First-principles data

Q: What does vdW-DF give for a tellurium dopant on a selenium site in a sheet of Ga$_2$AlIn$_3$S$_3$Se$_3$ (1 in every 9 substituted) (remark: doubtful)?
A: The ionization potential is 5.34 eV.

Task: estimate the DFT (PBEsol) result for an aluminum dopant on a silicon site (site 2 of 4) in SiO$_2$ (space group P1) (1 in every 8 substituted).
Answer: unit cell dimension a 4.964 Å, length of lattice vector b 7.122 Å, c lattice constant 7.259 Å, average distance from the dopant site to its 4 nearest neighbors 1.737 Å and relative change in mean atomic volume 2.431 %

Q: What does DFT (r2SCAN) give for a (11$\bar{2}$0)-oriented surface of InKS$_2$ (space group R$\bar{3}$m) (3.9-Å-thick slab)?
A: The mean nearest-neighbor separation is 2.675 Å, the slab thickness d between the centres of the outermost atoms is 2.412 Å and the shortest interatomic distance is 2.491 Å.

Task: estimate the DFT (LDA) result for a (100)-oriented surface of ordered Zr$_{0.5}$Ti$_{0.5}$Si (space group Pmn2$_1$) (5.6-Å-thick slab).
Answer: N(E) within ~0.2 eV of E$_F$ 0.555 states/eV per atom

Task: estimate the AM05 result for Ti2N (space group Fddd).
Answer: N(E) within ~0.4 eV of E$_F$ 0.453 states/eV per atom

Task: estimate the PET-OMAD-S (machine-learned potential) result for In2GaTe2Se (space group P3m1).
Answer: lowest zone-centre optic mode frequency (negative when imaginary) 60.51 cm⁻¹

Q: What does DFT (LDA) give for an iron dopant on a platinum site in PtSeTe (space group P3m1) (1 in every 9 substituted) (remark: doubtful)?
A: The N(E) within ~0.4 eV of E$_F$ is 0.424 states/eV per atom.

Task: estimate the r2SCAN+rVV10 result for ordered Hf$_{0.5}$Ti$_{0.5}$SSe (space group Pm) (remark: doubtful: it includes the strain energy of another functional's geometry).
Answer: formation enthalpy -1.56 eV atom⁻¹

Q: What does PBE+D3 give for Mg2ZnO3 (space group Immm)?
A: The calculated lowest direct band-gap energy E$_{dir}$ is 3.551 eV.

Task: estimate the DFT (PBEsol) result for a (10$\bar{1}$0)-oriented surface of TaN (space group P6$_3$/mmc) (7.5-Å-thick slab).
Answer: calculated energy band gap 0.00 eV
Experiment gives bulk TaN (ε, hexagonal B35) a band gap of 0 eV (a metal, no gap).

Q: What does DFT (PBEsol) give for a vanadium dopant on a hafnium site in Au$_2$Hf (space group I4/mmm) (1 in every 9 substituted)?
A: The N(E) within ~0.4 eV of E$_F$ is 0.539 states/eV per atom.

Task: estimate the DFT (PBE) result for the neutral nitrogen vacancy in zinc-blende YN (32-atom host supercell, Y-rich regime).
Answer: ΔE$_f$ 0.72 eV

Task: estimate the rev-vdW-DF2 result for a sheet of GeSb2Se4 (space group R3m) (1 layer) (remark: doubtful).
Answer: E$_{vac}$ − E$_{CBM}$ 5.74 eV

Task: estimate the DFT (PBEsol) result for a (110)-oriented surface of NiPtCoRu (space group P4mm) (7.4-Å-thick slab).
Answer: net spin moment 0.30 Bohr magnetons per atom

Q: What does vdW-DF give for the (11-20) surface of ilmenite-type ZnGeO3 (space group R-3) (7.5 Å film) (remark: doubtful: it includes the strain energy of another functional's geometry)?
A: The specific surface energy is 1.10 J m⁻².

Q: What does HSE06@PBE give for the (001) surface of Ge2Si3 (space group C2/m) (5.3 Å film, hydrogen-capped)?
A: The calculated lowest direct band-gap energy E$_{dir}$ is 2.948 eV.

Task: estimate the AM05 result for neutral rhenium on the silicon site (6-fold site) in ReTiSi (space group P$\bar{6}$2m) (periodic cell with 27 atoms).
Answer: N(E) within ~0.4 eV of E$_F$ 0.384 states/eV per atom

Q: What does DFT (PBEsol) give for a (10$\bar{1}$0)-oriented surface of wurtzite InAs (space group P6$_3$mc) (14.9-Å-thick slab)?
A: The ionization potential is 4.86 eV.
When InAs (F-43m) is measured, the ionisation energy is 5.3 eV (photoemission threshold).

Q: What does DFT (PBEsol) give for the (100) surface of HfO2 (space group P42/nmc) (3.6 Å film)?
A: The mean nearest-neighbor separation is 1.974 Å, the slab thickness d between the centres of the outermost atoms is 1.878 Å and the shortest interatomic distance is 1.974 Å.

Q: What does PET-OMAD-S (machine-learned potential) give for Al4C2Si (space group R-3m)?
A: The B$_0$ is 120 GPa.

Task: estimate the MACE-MPA-0 (machine-learned potential) result for GaLuO$_3$ (space group C2/m) (remark: without LO-TO splitting).
Answer: highest-frequency Γ mode without LO–TO splitting 675 cm⁻¹

Q: What does PET-MAD-S 1.6 (machine-learned potential) give for a (11$\bar{2}$0)-oriented surface of CuTa (space group P$\bar{6}$m2) (7.0-Å-thick slab)?
A: The specific surface energy is 2.00 J m⁻².

Task: estimate the MACE-MPA-0 (machine-learned potential) result for a (100)-oriented surface of Ni$_3$Sb (space group Pmmn) (6.4-Å-thick slab).
Answer: specific surface energy 1.26 J m⁻²

Q: What does DFT (LDA) give for a (001)-oriented surface of Ni$_2$Co$_3$Si$_{10}$ (space group C2/m) (8.0-Å-thick slab)?
A: The WF is 5.22 eV.

Q: What does DFT (PBE) give for a bismuth dopant on a germanium site (next to 2 Ge, 4 Ni and 2 Pd) in Ni$_3$PdGe$_2$Si$_2$ (space group Pm) (x_Bi = 12.5%)?
A: The unit cell dimension a is 5.454 Å, the length of lattice vector b is 3.457 Å, the c lattice constant is 6.004 Å, the average distance from the dopant site to its 8 nearest neighbors is 2.759 Å and the relative change in mean atomic volume is 3.071 %.

Q: What does PBE+D3(BJ) give for the (11-20) surface of rhombohedral Al4C3 (space group R-3m) (8.3 Å film)?
A: The calculated energy band gap is 0.99 eV.
Measurements on bulk Al4C3 (R-3m) find a band gap of 2.3 eV (single crystal, optical absorption).

Task: estimate the DFT (PBEsol) result for ordered Ge$_{0.5}$Sn$_{0.25}$Si$_{0.25}$O$_2$ (space group Pmmm).
Answer: hole effective mass m$_h$* harmonically averaged over directions 1.430 m_e, Voigt–Reuss–Hill shear modulus 127.1 GPa, VRH Young's modulus 322.5 GPa, highest Gamma-point phonon wavenumber of the calculated cell 861.7 cm⁻¹ and formation energy referenced to the Pmmm phases of GeSiO$_4$ and GeSnO$_4$ 30.31 meV per atom

Q: What does DFT (PBE) give for the neutral oxygen vacancy (3-fold site) in ordered K$_{0.5}$Li$_{0.5}$Ti$_2$O$_4$ (space group F$\bar{4}$3m) (28-atom cell, chemical potentials of the pure elements)?
A: The ΔE$_f$ is 4.29 eV.

Task: estimate the PBE+D3(BJ) result for a 2D sheet of CrO6Te (space group Pm) (thickness 1 layer).
Answer: mean nearest-neighbor separation 1.725 Å, distance between the outermost atomic planes 4.210 Å, unit cell dimension a 3.858 Å and length of lattice vector b 6.128 Å

Q: What does DFT (r2SCAN) give for AuCu3-type YSn3 (space group Pm-3m)?
A: The average volume per atom is 25.9 Å^3/atom.

Q: What does DFT (PBEsol) give for the (001) surface of Fe2Co3 (space group C2/m) (11.9 Å film)?
A: The net spin moment is 2.03 Bohr magnetons per atom.

Q: What does rev-vdW-DF2 give for a neutral S vacancy (next to 3 W) in WSnS2Se2 (space group P3m1) (24-atom cell, from the pure elements)?
A: The ΔE$_f$ is 4.09 eV.